DFT (PBEsol) predicts that rhombohedral Pb<sub>6</sub>SnS<sub>7</sub> (#148) (uniaxial [11-20] strain of -3%) has a calculated band gap E<sub>g</sub> of 0.00 eV.

r2SCANh gives ZrSe2 (P21/c) a calculated band gap E<sub>g</sub> of 0.97 eV. Experiment gives ZrSe2 (P-3m1) a band gap of 1.12 eV (single crystal, optical absorption).

HSE06@PBE gives GaAlO3 (R-3) a calculated band gap E<sub>g</sub> of 5.88 eV. Measurements on GaAlO3 (alloy, R-3c) find a band gap of 6.45 eV (film, XPS energy-loss onset).

RPBE gives rhombohedral ScInGa<sub>2</sub>O<sub>6</sub> (#146) (biaxially strained by +0.75% in the (0001) plane) a calculated band gap E<sub>g</sub> of 2.68 eV.

DFT (PBEsol) predicts that tetragonal GeSi<sub>3</sub> (#115) has a calculated band gap E<sub>g</sub> of 0.24 eV.

PBE+D3(BJ) predicts that trigonal GeHg<sub>2</sub>SnO<sub>5</sub> (#156) (external pressure of 4.5 GPa) has a calculated band gap E<sub>g</sub> of 0.00 eV.

HSE06@PBE predicts that rhombohedral magnesium iodide (MgI<sub>2</sub>) (#166) has a calculated band gap E<sub>g</sub> of 4.18 eV.

DFT (PBEsol) gives monoclinic LuSbP (#5) (constrained to the LuSbAs lattice) a calculated band gap E<sub>g</sub> of 0.00 eV.

r2SCAN meta-GGA predicts that rhombohedral AgCu<sub>2</sub>Al (#166) (external pressure of 4.5 GPa) has a calculated band gap E<sub>g</sub> of 0.00 eV.

PBE0@PBE predicts that an atomically thin sheet of Al<sub>2</sub>TeSe (-1% equibiaxial in-plane strain) has a calculated band gap E<sub>g</sub> of 3.04 eV.

DFT (PBEsol) predicts that trigonal Ga<sub>2</sub>CS (#156) has a calculated band gap E<sub>g</sub> of 1.11 eV.

DFT (PBE) predicts that tetragonal copper(I) vanadate (Cu<sub>3</sub>VO<sub>4</sub>) (#121) (external pressure of 4 GPa) has a calculated band gap E<sub>g</sub> of 0.17 eV. Measurements on Cu3VO4 (I-42m) find an optical gap of 1.17 eV (roughly, at an unstated temperature, by diffuse reflectance, on a powder).

vdW-DF-cx predicts that chalcopyrite MgSiN2 (I-42d) has a calculated band gap E<sub>g</sub> of 3.41 eV. When MgSiN2 (wurtzite-type superstructure, orthorhombic, Pna21) is measured, the band gap is 5.6 eV (powder, X-ray absorption and emission spectroscopy).

DFT (PBE) predicts that tetragonal Lu<sub>2</sub>ScAlO<sub>6</sub> (#123) (constrained to the La<sub>2</sub>ScAlO<sub>6</sub> lattice) has a calculated band gap E<sub>g</sub> of 2.32 eV.

DFT-LDA predicts that tetragonal CdZnSe<sub>2</sub> (#115) has a calculated band gap E<sub>g</sub> of 0.42 eV. Experiment gives CdZnSe2 (alloy, F-43m) a band gap of 2.1 eV (experimental value quoted from Adachi's 2009 compilation).

LAK predicts that tetragonal BaAg<sub>2</sub>GeS<sub>4</sub> (#121) (biaxially strained by +3% in the (001) plane) has a calculated band gap E<sub>g</sub> of 1.08 eV. As measured, unstrained BaAg2GeS4 (tetragonal, I-42m) has a band gap of 2.12 eV.

SCAN gives tetragonal Ge<sub>2</sub>TiSnO<sub>6</sub> (#99) a calculated band gap E<sub>g</sub> of 1.43 eV.

optB88-vdW predicts that defect chalcopyrite cadmium gallium telluride has a calculated band gap E<sub>g</sub> of 0.95 eV.

HSE06@PBE predicts that tetragonal LiBGeO<sub>4</sub> (#82) has a calculated band gap E<sub>g</sub> of 6.44 eV.

r2SCAN meta-GGA gives rock-salt chromium mononitride (uniaxial [111] strain of -3%, laterally clamped) (remark: not the ground state) a calculated band gap E<sub>g</sub> of 0.00 eV.

DFT (PBEsol) gives monoclinic WPt<sub>6</sub>Al<sub>6</sub> (#8) (biaxially strained by -2% in the (001) plane) a calculated band gap E<sub>g</sub> of 0.00 eV.

LAK gives WMnO4 (Cmmm, orthorhombic) a calculated band gap E<sub>g</sub> of 0.00 eV.

DFT (PBEsol) gives Ti2NbTa2C5 (R3m) (-2% uniaxial strain along [0001]) a calculated band gap E<sub>g</sub> of 0.00 eV.

r2SCAN meta-GGA gives monoclinic Na<sub>3</sub>WN<sub>3</sub> (#9) a calculated band gap E<sub>g</sub> of 2.05 eV.

HSE06@PBE predicts that trigonal Cd<sub>3</sub>ZnSe<sub>4</sub> (#156) (biaxially strained by -1.5% in the (0001) plane) has a calculated band gap E<sub>g</sub> of 1.47 eV.

HSE06 hybrid DFT predicts that Sr2CoTeO6 (I4/m) (remark: doubtful: the run may have ended in a false, metastable or unconverged electronic or spin state) has a calculated band gap E<sub>g</sub> of 0.00 eV.

r2SCAN meta-GGA gives In2Ga2P3As (Pm) a calculated band gap E<sub>g</sub> of 1.02 eV.

DFT (PBEsol) gives Sc4Ir7Co (C2/m) (+2.4% uniaxial strain along [001], other dimensions held) a calculated band gap E<sub>g</sub> of 0.00 eV.

DFT (PBEsol) gives Co2ZrSi2 (I4/mmm) (+3% uniaxial strain along [001]) a calculated band gap E<sub>g</sub> of 0.00 eV.

HSE06 hybrid DFT predicts that trigonal SnGe<sub>3</sub> (#164) (biaxially strained by +3% in the (0001) plane) (remark: doubtful: the step to a band edge, which was taken from another method's bands, may not hold here) has a calculated band gap E<sub>g</sub> of 0.00 eV.

GLLB-SC gives trigonal W<sub>2</sub>SeTe<sub>3</sub> (#156) (ε<sub>biax</sub> = -2.4% in the (0001) plane, all other strains zero) a calculated band gap E<sub>g</sub> of 1.04 eV.

r2SCAN+rVV10 predicts that trigonal indium(III) phosphate (InPO<sub>4</sub>) (#152) (+4.5% shear, axes [1-100] and [11-20]) has a calculated band gap E<sub>g</sub> of 3.74 eV. Experimentally, unstrained InPO4 (orthorhombic, Cmcm) has a band gap of 4.5 eV.